{"formula": "Mg3Cu8Sn", "sg": "R3m", "xc": "r2SCAN meta-GGA", "field gradient Vzz (Sn) [×10²¹ V/m²]": 0.84, "field gradient's asymmetry (Sn)": 0.00}
{"formula": "Bi2Te2S", "sg": "P21/m", "xc": "r2SCAN+rVV10", "volume [Å³ per atom]": 32, "measured": "Bi2Te2S (R-3m): volume = 32.29 Å³/atom (diffraction)"}
{"formula": "Sr3Pd4Sb4", "sg": "Immm", "case": "121Sb Mössbauer effect", "xc": "r2SCAN+rVV10", "mean isomer shift against InSb [mm/s]": 1.29}
{"formula": "Tl2MnSnTe4", "sg": "I-42m", "xc": "r2SCAN+rVV10 shifted to the HSE06 gap", "refractive index at 589 nm (across c)": 4.00, "refractive index at 589 nm (along c)": 4.24}
{"formula": "TiCuGe2", "sg": "P4/nmm", "xc": "r2SCAN meta-GGA", "electrons per atom (filled shells, Ti 3d)": 3.0, "band centre from the Fermi level (filled shells, Ti 3d) [eV]": -1.75, "electrons per atom (filled shells, Cu 3d)": 9.7, "band centre from the Fermi level (filled shells, Cu 3d) [eV]": -3.41, "electrons per atom (filled shells, Ge 4s)": 1.4, "band centre from the Fermi level (filled shells, Ge 4s) [eV]": -8.77}
{"formula": "C11H10ClCuN3O2", "sg": "P-1", "xc": "r2SCAN+rVV10", "electrons per atom (filled shells, Cu 3d)": 9.3, "band centre from the valence band top (filled shells, Cu 3d) [eV]": -2.35, "electrons per atom (filled shells, C 2p)": 2.6, "band centre from the valence band top (filled shells, C 2p) [eV]": -5.36, "electrons per atom (filled shells, O 2p)": 4.7, "band centre from the valence band top (filled shells, O 2p) [eV]": -4.17}
{"formula": "Y2Ni3AgSi4", "sg": "P-4m2", "xc": "r2SCAN meta-GGA", "width of hyperbolic range [eV]": 0.00, "mean interband ε2 from 800 to 2500 nm": 25}
{"formula": "C6H4BF3N2Se", "sg": "P-1", "xc": "r2SCAN+rVV10", "mean Bader charge (C) [e]": 0.18, "mean Bader charge (H) [e]": 0.10, "mean Bader charge (B) [e]": 2.48, "mean Bader charge (N) [e]": -1.29, "mean Bader charge (Se) [e]": 1.20, "mean Bader charge (F) [e]": -0.86}
{"formula": "Y3Cu8Zn3", "sg": "Immm", "xc": "r2SCAN meta-GGA", "plasma frequency [eV]": 4.18, "rms Fermi velocity [×10⁵ m/s]": 4.68, "resistivity times mean free path [×10⁻¹⁶ Ω m²]": 14.4, "lowest plasma frequency [eV]": 3.75, "highest plasma frequency [eV]": 4.79, "resistivity times mean free path along best axis [×10⁻¹⁶ Ω m²]": 11.4}
{"formula": "K2SmTbO4", "sg": "P2/m", "xc": "r2SCAN meta-GGA", "formation energy [eV per atom]": -3.0}
{"formula": "YFe9Al2", "sg": "P4/mbm", "xc": "r2SCAN meta-GGA", "magnetic moment [μB per atom]": 0.0}
{"formula": "Na2CaPuO4", "sg": "P2/m", "xc": "r2SCAN meta-GGA", "electron density of states mass [m_e]": 9.2, "effective density of conduction states at 300 K [per cm³]": 7e+20, "distance to the next conduction band of its spin [eV]": 0.00, "hole mass [m_e]": 26, "hole density of states mass [m_e]": 16, "effective density of valence states at 300 K [per cm³]": 1.5e+21}